DFT results

We ran PET-OMAD-S (machine-learned potential) on WReO6 (space group Cmmm, No. 65) and found that its incompressibility is 183 GPa.
We ran rev-vdW-DF2 on SiTe3O (space group Cm) and found that its ΔEf is -0.07 eV atom⁻¹.
We ran PBEsol on GeSnC (space group P3m1, No. 156) and found that its ρ is 6.264 g/cc, its mean nearest-neighbor separation is 2.144 Å, its unit-cell parameter a is 3.336 Å, its lattice constant c is 11.19 Å and its average Sn-site bond length (4 nearest neighbors) is 2.660 Å.
We ran PBEsol on VFeP (space group F-43m) and found that its V/N is 12.4 Å3/atom.
When B2 CoAl (space group Pm-3m) is calculated with PBEsol (remark: doubtful), the mean Fermi speed is 2.956 10⁵ m/s.
When TaWCo6 (space group P-6m2, No. 187) ((11-20)-plane biaxial strain: -2.4%) is calculated with PBEsol, the unit-cell parameter a is 5.002 Å, the lattice constant c is 3.967 Å, the ρ is 13.58 g/cc, the mean nearest-neighbor separation is 2.423 Å, the shortest Ta–neighbor distance in the first coordination shell is 2.497 Å and the longest Ta bond length in the first coordination shell is 2.587 Å.
We ran PBEsol on ScNbSn4 (space group F222, No. 22) ((010)-plane biaxial strain: +3%) and found that its near-Fermi-level density of states (DOS, window half-width ≈ 0.2 eV) is 0.489 states/eV per atom, its strain energy is 27.78 meV/atom and its mean in-plane stress (negative in compression) is 6.742 GPa.
In experiments on SiC (F-43m), the smallest direct gap is 6.0 eV (cubic, 300 K). We ran HSE06 on 3C-SiC and found that its theoretical Eg^dir is 5.750 eV.
When B2 CsAu is calculated with GLLB-SC, the mh* (harmonic average over directions) is 0.327 m_0.
We ran HSE06 on W2SeTe3 (space group P-3m1) and found that its theoretical Eg^dir is 0.955 eV.
Experiment gives FePt (P4/mmm) a net moment of 1.7 μB/atom. We ran revPBE on L10 FePt (space group P4/mmm, No. 123) and found that its total magnetic moment per atom is 1.62 Bohr magnetons per atom.
We ran MACE-MPA-0 (machine-learned potential) on MgZn2O3 (space group Imm2, No. 44) (pressure: 5 GPa) and found that its V/N is 11.9 Å3/atom.
We ran GFN1-xTB (tight binding) on GaB7N4P4 (space group Pmm2) and found that its lowest q = 0 optical phonon frequency ν_opt (minus sign if imaginary) is -251.3 cm-1.
When IrNiGe2 (space group Pmn2_1, No. 31) is calculated with LDA, the near-Fermi-level density of states (DOS, window half-width ≈ 0.2 eV) is 0.190 states/eV per atom.
When YSiGeNbS8 (space group I-4m2, No. 119) is calculated with r²SCAN (remark: doubtful), the effective mass of electrons is 0.32 m_0.
When klockmannite CuSe (space group P63/mmc) (+2.4% biaxial strain in the (0001) plane, other dimensions held) is calculated with PET-OMAD-S (machine-learned potential), the strain energy is 13.68 meV/atom and the mean in-plane stress (negative in compression) is 4.445 GPa.
When Zn3SSeTe (space group P3m1, No. 156) ((0001)-plane biaxial strain: -1.5%) is calculated with PBE, the (0001) out-of-plane strain is 0.894 %.
We ran SevenNet-l3i5+D3(BJ) (machine-learned potential) on Pb2CdI6 (space group P3m1) and found that its C44 is 4.07 GPa and its Poisson's ratio (Voigt–Reuss–Hill average) is 0.325.
We ran PET-OMat-S (machine-learned potential) on InGaAl2P4 (space group Pm, No. 6) and found that its V/N is 22.1 Å3/atom.
When willemite-II Si3N4 (+2.25% [001]/[110] shear strain) is calculated with PBE, the mean nearest-neighbor separation is 1.751 Å, the shortest N–neighbor distance in the first coordination shell is 1.748 Å and the longest N bond length in the first coordination shell is 1.764 Å.
When SiZr2NbO8 (space group P-4m2, No. 115) is calculated with PBEsol, the V/N is 10.5 Å3/atom.
We ran r²SCAN+D3(BJ) on B2NP (space group P-6m2, No. 187) and found that its effective mass of electrons is 0.12 m_0.
We ran revPBE on MnPdNi6 (space group P4/mmm) and found that its theoretical VBM–CBM gap is 0.00 eV.
We ran LDA on InAgO (space group C2/m, No. 12) (remark: doubtful: it includes the strain energy of another functional's geometry) and found that its ΔEf is -0.54 eV atom⁻¹.
We ran PBE on BiVTe4 (space group P2/m) (-3.6% biaxial strain in the (001) plane) and found that its total magnetic moment per atom is 0.15 Bohr magnetons per atom.
Experimentally, CrSi2 (P6222) has a formation enthalpy of -77.3 kJ/mol (298 K). We ran PBE on CrSi2 (space group I4/mmm) and found that its ΔEf is -0.37 eV atom⁻¹.
We ran LDA on SnHgSeTe (space group R3m, No. 160) and found that its ΔEf is -0.21 eV atom⁻¹.
We ran SevenNet-0 (machine-learned potential) on Pb3ZrTi2O9 (space group Cmmm, No. 65) and found that its lowest q = 0 optical phonon frequency ν_opt (minus sign if imaginary) is -196.7 cm-1.
When unstrained SiBr4 (P21/c) is measured, the volume is 33.91 Å³/atom (147 K, diffraction). When SiBr4 (space group P21/c) (+1.5% biaxial strain in the (100) plane) is calculated with rev-vdW-DF2, the V/N is 33.4 Å3/atom.
We ran PBE on ordered Na0.8Li0.2Br (space group I4/mmm, No. 139) (uniaxial strain ε = +1% along [001]) and found that its strain energy is 0.270 meV/atom and its applied uniaxial stress (σ > 0 for tension) is 0.323 GPa.
We ran PET-OMat-S (machine-learned potential) on ZrWMo4N6 (space group P3m1, No. 156) (pressure: 2 GPa) and found that its V/N is 10.4 Å3/atom.
We ran PET-MAD-S 1.6 (machine-learned potential) on Sc3YIn2Ga3N9 (space group P31m, No. 157) and found that its V/N is 11.3 Å3/atom.